DFT results

MACE-MPA-0 (machine-learned potential) run on In2GaAlO4 (space group P-6m2) finished: lowest Γ-point phonon frequency excluding acoustic modes (imaginary reported as negative) = 27.67 cm-1
DFT (PBE) run on lead zirconate titanate 50/50 (space group I4mm), +1% [001] uniaxial strain finished: average strain perpendicular to the loading direction = -0.225 %
SevenNet-0 (machine-learned potential) run on MnFeO3 (space group R3c) (remark: not the ground state) finished: V/N = 10.6 A^3/atom
DFT-LDA run on FeCo (space group Pm-3m), in the unit cell of FePd finished: calculated electronic band gap = 0.00 eV [experiment: unstrained FeCo (phase not stated): band gap 0 eV (metallic, no gap)]
DFT (PBEsol) run on titanium monosilicide (space group Cmmm) (remark: without LO-TO splitting) finished: highest phonon wavenumber at q = 0 (without LO–TO splitting) = 365 cm-1
DFT (PBE) run on Ga5YN6 (space group P3m1) finished: ρ = 5.649 g/cm^3, average nearest-neighbour interatomic distance = 1.992 Å, a-axis lattice constant = 3.301 Å, lattice parameter c = 16.24 Å, average nearest-neighbor distance at the 4-coordinate Y site = 2.185 Å
HSE06 hybrid DFT run on Sr2ZrTiO6 (space group Pmm2) finished: calculated minimum direct band gap = 4.452 eV
GFN1-xTB (tight binding) run on Ti2C (space group Fd-3m) finished: V/N = 12.7 A^3/atom
PW91 run on In2GaAlSe6 (space group R3) finished: calculated electronic band gap = 0.00 eV
DFT (PBE) run on B1 iron monoxide, initial space group R-3m finished: magnetization M = 2.00 μ_B/atom
DFT-LDA run on YSc2InN4 (space group I-4m2), -1% uniaxial strain along [110] finished: energy difference ΔE with respect to the unstrained lattice = 1.252 meV per atom, σ_uniaxial (tensile > 0) = -3.348 GPa
r2SCAN meta-GGA run on TiSnSi2O8 (space group Pmmn) finished: orientationally averaged effective hole mass (harmonic average) = 1.621 m_e
PW91 run on zinc monoxide, (0001) in-plane biaxial strain of +1.5% finished: calculated minimum direct band gap = 0.968 eV [experiment: unstrained ZnO (P63mc): band gap 3.37 eV (powder, 10 K, photoluminescence)]
MACE-MPA-0 (machine-learned potential) run on MgCuO2 (space group Pm) finished: ΔEf = -1.60 eV per atom
r2SCAN+rVV10 run on platinum finished: mean density of states in a window of roughly ±0.2 eV centred on EF = 1.730 states/eV per atom, ⟨vF⟩ = 4.340 10⁵ m/s, Drude plasma energy ħω_p averaged over directions = 8.936 eV, mean ρ0 × λ over crystal directions = 3.550 10⁻¹⁶ Ω m² [experiment: plasma energy 5.15 eV (Drude fit by eye to infrared optical constants)]
DFT (PBEsol) run on KZnInH6 (space group P-6m2) finished: orientationally averaged effective hole mass (harmonic average) = 0.987 m_e
PET-MAD-S 1.6 (machine-learned potential) run on Cu2CdSiSe4 (space group I-4) finished: ΔEf = -0.46 eV per atom
PET-OMat-S (machine-learned potential) run on CaMn2Se3 (space group P-3m1) (remark: not the ground state) finished: ΔEf = -0.89 eV per atom
DFT (PBE) run on HfSn3O8 (space group P2) finished: average nearest-neighbor distance at the 6-coordinate Sn site = 2.101 Å
DFT (PBE) run on Ge3Si3N8 (space group R3) finished: V/N = 10.7 A^3/atom
DFT (PBE) run on Ta6AlSi (space group Pm-3) finished: ΔEf = -0.18 eV per atom
HSE06@PBE run on ZrPtS4 (space group P2/m), applied [010]–[001] shear of +6.75% finished: calculated minimum direct band gap = 1.711 eV
DFT (PBEsol) run on TiSSe, atomically thin sheet finished: average nearest-neighbour interatomic distance = 2.441 Å, height difference Δz between the highest and lowest atoms = 2.971 Å, a-axis lattice constant = 3.411 Å, average nearest-neighbor distance at the 6-coordinate Ti site = 2.469 Å
PET-OMat-S (machine-learned potential) run on Ti2CrB2 (space group P4/mbm) (remark: without LO-TO splitting) finished: highest phonon wavenumber at q = 0 (without LO–TO splitting) = 717 cm-1
rev-vdW-DF2 run on Al2PAs (space group Pmn2_1) finished: V/N = 22.1 A^3/atom
SevenNet-l3i5 (machine-learned potential) run on Zr4HfO10 (space group R-3m) finished: lowest Γ-point phonon frequency excluding acoustic modes (imaginary reported as negative) = 68.50 cm-1
DFT-LDA run on ScZnTlC2 (space group P-4m2), under an applied pressure of 15 GPa finished: V/N = 13.9 A^3/atom
DFT (PBEsol) run on Ge2SiN4 (space group Cc), (001) in-plane biaxial strain of +0.75% finished: V/N = 10.8 A^3/atom
PET-MAD-S 1.6 (machine-learned potential) run on Ga2InN3 (space group R3) finished: V/N = 12.7 A^3/atom
MACE-MPA-0 (machine-learned potential) run on niobium monophosphide (space group I4_1md), (001) in-plane biaxial strain of +1% finished: energy difference ΔE with respect to the unstrained lattice = 3.751 meV per atom, average in-plane stress (σxx + σyy)/2 (tensile > 0) = 3.791 GPa
PBE+D3(BJ) run on WMoS4 (space group P-3m1), (0001) in-plane biaxial strain of -2% finished: V/N = 16.8 A^3/atom
DFT (PBEsol) run on InGaO3 (space group R3c) finished: calculated electronic band gap = 1.37 eV [experiment: InGaO3 (β-Ga2O3 type, C2/m): band gap 3.3 eV (approximate)]